{"formula": "perovskite LuGaO3", "sg": "Pnma", "xc": "DFT-LDA", "V/N [Å³/atom]": 10}
{"formula": "BaCu2S2", "sg": "I4/mmm", "xc": "r²SCAN", "V/N [Å³/atom]": 19, "expt.": "BaCu2S2 (Pnma): volume = 19.67 Å³/atom (diffraction)"}
{"formula": "CsNaCdO2", "sg": "Pnma", "xc": "r²SCAN", "V/N [Å³/atom]": 18}
{"formula": "half-Heusler ScPtSn", "xc": "r²SCAN", "V/N [Å³/atom]": 22, "expt.": "ScPtSn (P-62c): volume = 19.13 Å³/atom (diffraction)"}
{"formula": "CsHg4Cl5", "sg": "Immm", "xc": "r2SCAN+rVV10", "V/N [Å³/atom]": 31}
{"formula": "AgHg2InSe4", "sg": "I-4", "xc": "r2SCAN+rVV10", "V/N [Å³/atom]": 28}
{"formula": "FeNi3", "sg": "R-3m", "xc": "r²SCAN", "V/N [Å³/atom]": 11, "expt.": "FeNi3 (Pm-3m): volume = 11.14 Å³/atom (diffraction)"}
{"formula": "Ca2WPN5", "sg": "P4/nmm", "xc": "r²SCAN", "V/N [Å³/atom]": 13}
{"formula": "Ir2CoGe", "sg": "I4/mcm", "xc": "r²SCAN", "V/N [Å³/atom]": 14}
{"formula": "CdCN2", "sg": "R-3m", "xc": "HSE", "V/N [Å³/atom]": 13, "expt.": "volume = 13.10 Å³/atom (diffraction)"}
{"formula": "Ag2FeSnSe4", "sg": "I-42m", "xc": "r²SCAN", "V/N [Å³/atom]": 26}
{"formula": "CaSc2Te4", "sg": "R-3m", "xc": "GGA-PBE", "V/N [Å³/atom]": 32}
{"formula": "La2Mn3O6", "sg": "P-1", "xc": "r2SCAN+U", "V/N [Å³/atom]": 16}
{"formula": "Ni4FeO5", "sg": "I4/m", "xc": "r2SCAN+U", "V/N [Å³/atom]": 9}
{"formula": "La2Rh3Ga", "sg": "R-3m", "xc": "r²SCAN", "V/N [Å³/atom]": 19}
{"formula": "BaSrS2", "sg": "P4/nmm", "xc": "r2SCAN+rVV10", "V/N [Å³/atom]": 30}